DFT results

At the DFT-PBE level, Sr<sub>2</sub>PdO<sub>3</sub> (space group Immm) shows a volume per atom of 16 Å^3/atom. Experimentally, it has a volume of 15.05 Å³/atom (diffraction). At the SCAN level, HfSi<sub>2</sub> (space group P6/mmm) shows a DOS within ~0.2 eV of E<sub>F</sub> of 0.493 states/eV per atom and an average Fermi velocity of 7.961 10⁵ m/s. According to PBE+U, KMn<sub>4</sub>O<sub>5</sub>F (space group P-4m2) has a largest on-site spin moment of 4.210 μB. According to DFT-r2SCAN, CaMn2Al2O7 (space group C2/c) has a magnetic moment per atom of 0.7 μB per atom. At the GW (G0W0 from PBE) level, GaAlN2 (space group P4/mmm) shows a calculated energy band gap of 2.0 eV. At the DFT (LDA) level, a nanosheet of ordered Sn<sub>0.5</sub>Ge<sub>0.5</sub>Bi<sub>2</sub>Te<sub>4</sub> (-1% uniaxial strain in its plane, at right angles to a shortest lattice vector) shows a calculated E<sub>g</sub> (direct) of 0.498 eV. At the DFT-PBEsol level, GaAlO<sub>3</sub> (space group R3) (+2% biaxial strain in the (0001) plane) shows a directionally averaged hole effective mass (harmonic mean) of 1.606 m_e, a strain energy per atom of 11.06 meV atom⁻¹ and a direction-averaged in-plane stress σ<sub>ip</sub> (positive for tension) of 9.294 GPa. According to LAK, rocksalt SnTe (-1% biaxial strain in the (001) plane) has a volume per atom of 34 Å^3/atom. Measurements on unstrained SnTe (Fm-3m) find a volume of 31.55 Å³/atom (diffraction). According to BLYP, Ge<sub>5</sub>C<sub>3</sub> (space group P-43m) (on the lattice of Si5C3) (remark: without LO-TO splitting) has a highest phonon wavenumber at q = 0 (without LO–TO splitting) of 690 cm-1. At the DFT-r2SCAN level, WNi<sub>2</sub>Al (space group Fm-3m) shows a lowest zone-centre optic mode frequency (negative when imaginary) of 152.4 cm-1. At the DFT-PBEsol level, Co<sub>3</sub>Pd (space group C2/m) (spins ferromagnetic) shows a DOS within ~0.2 eV of E<sub>F</sub> of 0.993 states/eV per atom, an average Fermi velocity of 3.015 10⁵ m/s, a spin polarisation near the Fermi level of -72.34 % and a largest on-site spin moment of 1.726 μB. According to DFT-PBEsol, Pb<sub>2</sub>SnTiO<sub>6</sub> (space group Fm-3m) (at 3 GPa) has a volume per atom of 13 Å^3/atom. According to PBE0@PBE, a nanosheet of InSe (+1% biaxial strain in its plane) has a calculated E<sub>g</sub> (direct) of 2.577 eV. At the PET-MAD-S 1.6 (machine-learned potential) level, LiLaPbP<sub>2</sub> (space group Pmmm) (+1.5% uniaxial strain along [100], other dimensions held) shows a strain energy per atom of 1.699 meV atom⁻¹ and a σ (uniaxial, tension positive) of 1.606 GPa. At the DFT-PBE level, FeMn2CGe (space group P4/mmm) (on the lattice of FeMn2CSn) shows a magnetic moment per atom of 0.8 μB per atom. According to DFT-PBEsol, ZrSi (space group Cmcm) has a DOS within ~0.4 eV of E<sub>F</sub> of 0.439 states/eV per atom.